Q: What does r2SCAN meta-GGA give for Mg5SeS4 in I4/mmm?
A: The shear modulus is 54.7 GPa, the Young's modulus is 132 GPa, the Poisson ratio is 0.21, the density is 3.00 g/cm³, the hydrostatic bulk modulus is 76.3 GPa and the universal anisotropy index is 0.01.

Task: estimate the r2SCAN meta-GGA result for orthorhombic Cd4OS3 in Pmn21, #31.
Answer: shear modulus 16.7 GPa, Young's modulus 46.3 GPa, Poisson ratio 0.39, density 5.13 g/cm³, hydrostatic bulk modulus 69.5 GPa and universal anisotropy index 0.12

Task: estimate the r²SCAN+rVV10 result for triclinic tin monosulfide in P-1, #2.
Answer: shear modulus 18.6 GPa, Young's modulus 43.1 GPa, Poisson ratio 0.16, density 5.05 g/cm³, hydrostatic bulk modulus 20.2 GPa and universal anisotropy index 0.65
Experimentally, SnS (Pnma) has a shear modulus of 23.11 GPa (polycrystal, 97% dense, ultrasonic speeds), a Young's modulus of 39.6 GPa (ultrasonic pulse echo) and a Poisson's ratio of 0.251 (polycrystal, 97% dense, ultrasonic longitudinal and transverse speeds). Experimentally, SnS (alpha) has a bulk modulus of 36.6 GPa. Experimentally, SnS (orthorhombic, Pnma) has a density of 5.22 g/cm³ (298 K).

Task: estimate the r2SCAN meta-GGA result for orthorhombic Ca4Ag3Al in Pmm2, #25.
Answer: shear modulus 14.3 GPa, Young's modulus 37.9 GPa, Poisson ratio 0.33, density 3.92 g/cm³, hydrostatic bulk modulus 35.2 GPa and universal anisotropy index 1.5

Task: estimate the r²SCAN+rVV10 result for La2AgSe in Cmcm.
Answer: shear modulus 23.1 GPa, Young's modulus 61.7 GPa, Poisson ratio 0.34, density 6.73 g/cm³, hydrostatic bulk modulus 62.2 GPa and universal anisotropy index 2.3

Q: What does r2SCAN meta-GGA give for La2RuZn2 in C2/m?
A: The shear modulus is 12.2 GPa, the Young's modulus is 34.2 GPa, the Poisson ratio is 0.40, the density is 6.97 g/cm³, the hydrostatic bulk modulus is 55.1 GPa and the universal anisotropy index is 8.6.

Q: What does r2SCAN meta-GGA give for TaRu2P in Pnma?
A: The shear modulus is 147 GPa, the Young's modulus is 375 GPa, the Poisson ratio is 0.27, the density is 12.3 g/cm³, the hydrostatic bulk modulus is 276 GPa and the universal anisotropy index is 0.25.

Task: estimate the r2SCAN meta-GGA result for IrSi64 in R-3m.
Answer: shear modulus 59.9 GPa, Young's modulus 149 GPa, Poisson ratio 0.24, density 2.54 g/cm³, hydrostatic bulk modulus 97.2 GPa and universal anisotropy index 0.44